crystal & symmetry & system & experimental value & theory & remark & computed band gap E$_g$ [eV] \\
\hline
La4Tl2O & I4/mmm & - & - & HSE06 & - & 0.00 \\
Sn$_2$Te$_3$ & #1 & - & - & r²SCAN & - & 0.44 \\
GeSeU & #139 & uniaxial strain ∥ [001]: +1% & - & HISS & - & 0.00 \\
AgAu$_3$Bi$_4$O$_8$ & #166 & - & - & HSE06 & - & 1.62 \\
Ir$_2$Mo$_5$Ti & #115 & +4.5% axial strain along [100] at fixed cross-section & - & PBEsol & - & 0.00 \\
Br$_6$Li$_2$Sn & #162 & - & - & vdW-DF & - & 1.36 \\
HgInLaSe$_3$ & #63 & - & - & WC & - & 0.87 \\
WTa2S2Se2Te2 & P3m1 & - & - & r²SCAN & - & 0.00 \\
CNRb & #160 & constrained to the KCN lattice & - & HSE12 & - & 6.88 \\
BiCu$_6$SbSe$_8$ & #38 & +3.6% (001) biaxial strain, out-of-plane dimension fixed & - & PBEsol & - & 0.00 \\
AsOS & #139 & - & - & HSE06 & - & 0.42 \\
Al$_3$Hf$_2$Ru & #194 & - & - & r2SCAN+SOC & - & 0.00 \\
MnVSe3 & P21/m & +0.75% biaxial strain in the (001) plane & - & r²SCAN & doubtful: so small a gap may close between the k-points & 0.02 \\
Mg5SSeTe3 & R3m, #160 & - & - & GW (G0W0 from r2SCAN) & - & 3.22 \\
AgCl$_3$K & #167 & +1.6% (0001) biaxial strain & - & PBEsol & - & 0.00 \\
TlHgNO3Cl2 & P63/mmc & - & - & r²SCAN & doubtful & 3.53 \\
Ag$_2$GeS$_3$ & #36 & uniaxial strain ∥ [010]: -3.6% & unstrained Ag2GeS3 (Cmc21): band gap = 2.04 eV (powder, UV-vis diffuse reflectance) & optB86b-vdW & - & 0.58 \\
pyrite-type MgSe$_2$ & - & - & - & HSE06@PBE & - & 2.58 \\
S$_4$Sn$_3$Te$_2$ & #156 & +2% (0001) biaxial strain, out-of-plane dimension fixed & - & LDA & - & 0.00 \\
Hf$_2$OSn & #43 & - & - & HSE06 & - & 0.00 \\
Ba$_3$Br$_2$Si & #71 & constrained to the Ba$_3$SiCl$_2$ lattice & - & PBEsol & - & 0.00 \\
δ′-NTi$_2$ & - & uniaxial strain ∥ [001]: +1.2% & - & rSCAN & - & 0.00 \\
F$_3$GaV & #221 & -2% (001) biaxial strain & - & HSE06 & - & 1.67 \\
Ba$_2$BiBr & #166 & - & - & r²SCAN & - & 1.12 \\
Hf$_4$S$_8$Te$_2$V & #156 & - & - & HSE06 & - & 0.00 \\
GaGdO$_3$ & #221 & constrained to the LaGaO$_3$ lattice & - & HSE06 & - & 3.97 \\
Be$_5$Fe & #216 & uniaxial strain ∥ [001]: +1.5% & - & HSE06 & - & 0.00 \\
ZrTi3B2 & P1 & P1 order with 46% unlike pairs & - & r²SCAN & - & 0.00 \\
BInP$_2$ & #156 & +1.5% (0001) biaxial strain & - & r²SCAN & - & 0.00 \\
CoLiSiZr & #216 & - & - & HSE03 & - & 1.61 \\
orthorhombic Bi$_2$Se$_3$ & #62 & - & Bi2Se3 (rhombohedral alpha, R-3m): band gap = 0.35 eV & PBEsol & - & 0.88 \\
Fe$_3$Si$_2$ & #166 & -2.25% (0001) biaxial strain & - & HSE06 & - & 0.00 \\